compound	symmetry	system	functional	remark	result	lab value
CaReF6	#148	biaxially strained by -1% in the (11-20) plane	HSEsol	-	maximum local spin moment 1.777 μ_B	-
La2ScGe2	#71	-	r2SCAN meta-GGA	-	lattice parameter a 4.364 Å; length of lattice vector b 6.180 Å; lattice constant c 9.814 Å; mass per unit volume 5.872 g/cm3; ⟨dNN⟩ 2.930 Å	-
MgSeS	#8	-	r2SCAN meta-GGA	-	mass per unit volume 3.312 g/cm3; ⟨dNN⟩ 2.365 Å; mean nearest-neighbour (NN) separation for selenium 2.240 Å; mean nearest-neighbour (NN) separation for sulfur 2.240 Å	-
FePb2	#140	-	HISS	-	magnetic moment per atom 1.00 μB/atom	-
WMo5	#65	-	r2SCAN meta-GGA	-	softest optical mode frequency at q = 0 (negative if unstable) 128.0 cm^-1	-
ScAgZn2	#216	-	r2SCAN meta-GGA	-	atomic volume 16.6 Å³ per atom	-
SrCaI4	P2/m	+2% biaxial strain in the (100) plane	rev-vdW-DF2	-	atomic volume 44.0 Å³ per atom	-
TiVGe	#139	-	HSE06 hybrid DFT	-	computed bandgap energy 0.00 eV	-
Nb4WC2N3	P-6m2	-	AM05	-	atomic volume 10.6 Å³ per atom	-
Sr3Ag2Mg2P4	#164	-	HSEsol	-	computed lowest direct bandgap 1.369 eV	-
YInSe2	#160	-	PET-OMAD-S (machine-learned potential)	-	Hill shear modulus 19.95 GPa; VRH-averaged elastic modulus E 51.07 GPa; Poisson's ratio (Hill) 0.280; longitudinal acoustic velocity (polycrystalline average) 3.452 km s⁻¹; polycrystalline transverse sound velocity 1.907 km s⁻¹; θD^el 209.9 K	-
Ge6SSeTe4	#156	biaxially strained by -2% in the (0001) plane	DFT-LDA	doubtful: the gap is so narrow that the bands may be crossed or inverted	computed lowest direct bandgap 0.608 eV	-
BaZnCu2P2	#164	-	HSE06 hybrid DFT	-	atomic volume 18.2 Å³ per atom	-
TiIrPtNi	#47	-	HSE06 hybrid DFT	-	density of states within about 0.2 eV of the Fermi energy 0.546 states/eV per atom; avg. Fermi velocity vF 3.789 10⁵ m/s; Hill shear modulus 136.5 GPa; VRH-averaged elastic modulus E 350.0 GPa; Poisson's ratio (Hill) 0.282; longitudinal acoustic velocity (polycrystalline average) 5.444 km s⁻¹	-
Cu3AsTe2Se2	#5	-	r2SCAN meta-GGA	-	density of states within about 0.2 eV of the Fermi energy 0.305 states/eV per atom	-
Ta2MoSi	#131	-	BEEF-vdW	doubtful: it includes the strain energy of another functional's geometry	E_f -0.31 eV/atom	-
BaMg3O4	#65	-	PBEsol+D3(BJ)	-	atomic volume 12.2 Å³ per atom	-
TiAl (titanium monoaluminide)	#51	-	DFT (PBEsol)	-	intrinsic resistivity at 300 K 30.9 uOhm cm	TiAl (P4/mmm): resistivity = 31 μΩ cm (295 K)
double perovskite barium indium tantalate	-	-	PET-MAD-S 1.6 (machine-learned potential)	-	atomic volume 14.3 Å³ per atom	-
Ta3Mn3Ir3Al2Tl	#44	-	DFT (PBEsol)	-	E_f -0.34 eV/atom	-
ordered Be2Zr0.5Ti0.5	#71	-	r2SCAN meta-GGA	-	atomic volume 12.5 Å³ per atom	-
Zr4CN3	P-3m1	-	r²SCAN+SOC	-	E_f -1.64 eV/atom	-
zincblende magnesium telluride	-	uniaxial strain ∥ [001]: +0.8%	DFT (PBEsol)	without LO-TO splitting	highest optical phonon frequency at Γ 240 cm^-1	unstrained MgTe (phase not stated): zone-centre TO phonon = 235 cm⁻¹ (300 K, Raman spectroscopy)
Lu3ScC2Cl4	#6	-	SevenNet-l3i5+D3(BJ) (machine-learned potential)	-	atomic volume 19.7 Å³ per atom	-
PbMoF6	#148	-	DFT (PBEsol)	-	density of states within about 0.2 eV of the Fermi energy 0.961 states/eV per atom; degree of spin polarisation around EF 100 %; maximum local spin moment 1.233 μ_B	-
paramontroseite vanadium(IV) oxide	-	biaxially strained by +2% in the (001) plane	HSE06 hybrid DFT	-	maximum local spin moment 0.897 μ_B; strain energy per atom 7.724 meV/atom; mean in-plane stress (negative in compression) 5.973 GPa	-
YMo5	#123	-	DFT (PBEsol)	-	intrinsic resistivity at 300 K 14.2 uOhm cm	-
BaGa	#166	uniaxial strain ∥ [11-20]: -3%	HSE06 hybrid DFT	-	atomic volume 38.9 Å³ per atom	-
Pt3HgO6	Cmmm	-	DFT (PBEsol)	-	atomic volume 11.8 Å³ per atom	-
CSi7	#146	-	PET-OMat-S (machine-learned potential)	-	atomic volume 15.9 Å³ per atom	-
Sr2Au3Ge	#166	biaxially strained by +1.5% in the (0001) plane	HISS	-	softest optical mode frequency at q = 0 (negative if unstable) 32.08 cm^-1	-
Ta4AlW5	#123	biaxially strained by +1% in the (001) plane	DFT (PBEsol)	-	atomic volume 16.5 Å³ per atom	-